Simulation summary

[r2SCAN meta-GGA] LiYSb (P63/mmc): crystal density = 5.35 g/cm^3, decomposition energy (negative if stable) = 32 meV atom⁻¹, energy of cohesion = 3.71 eV per atom, density of states at the Fermi level = 0.51 per eV per atom
[r²SCAN+rVV10] TlSrBr3 (Pnma): mean atomic volume = 35 Å³/atom
[r2SCAN meta-GGA] GdYTi3N5 (R3m): mean atomic volume = 11 Å³/atom
[r2SCAN meta-GGA] Lu2CoIn (Fm-3m): mean atomic volume = 22 Å³/atom
[r2SCAN meta-GGA] natisite-type lithium vanadyl silicate: calculated bandgap energy = 1.7 eV
[r2SCAN meta-GGA] Li2NdTe2 (P-3m1): formation energy from the elements = -1.3 eV per atom
[r²SCAN+U] LiV2O4 (P21): mean atomic volume = 10 Å³/atom [observed: LiV2O4 (Fd-3m): volume = 10.00 Å³/atom (295 K, diffraction)]
[r2SCAN meta-GGA] MgRh2Sn (Fm-3m): crystal density = 9.34 g/cm^3, energy of cohesion = 4.63 eV per atom, density of states at the Fermi level = 0.40 per eV per atom